Simulation summary

- hexagonal Lu₂Sc₂Si₃ (lutetium scandium silicide) (space group P6̄m2): PW91 density of states within about 0.2 eV of the Fermi level 0.777 states/eV per atom
- SnGe7Si4 (space group P3m1): r2SCAN+rVV10 calculated band gap 0.00 eV
- α-Zr (space group P63/mmc): GGA-PBEsol elastic constant C13 72.62 GPa, elastic constant C33 172.6 GPa, elastic constant C44 22.37 GPa, Poisson's ratio (Hill average) 0.356, longitudinal speed of sound in a polycrystal 4.570 km/s, transverse speed of sound in a polycrystal 2.161 km/s [expt.: C13 65.4 GPa (α, single crystal), C33 164.8 GPa (single crystal, ultrasonic), C44 33.4 GPa (single crystal), Poisson's ratio 0.33 (298 K, crystal bar), longitudinal speed of sound 4.65 km/s (polycrystal, 293 K), transverse speed of sound 2.25 km/s (polycrystal, 293 K)]
- tetragonal ordered In₀.₅Al₀.₅N (space group I4̄2d): GGA-PBEsol (remark: doubtful: it includes the strain energy of another functional's geometry) energy relative to the R3m structure -92.71 meV/atom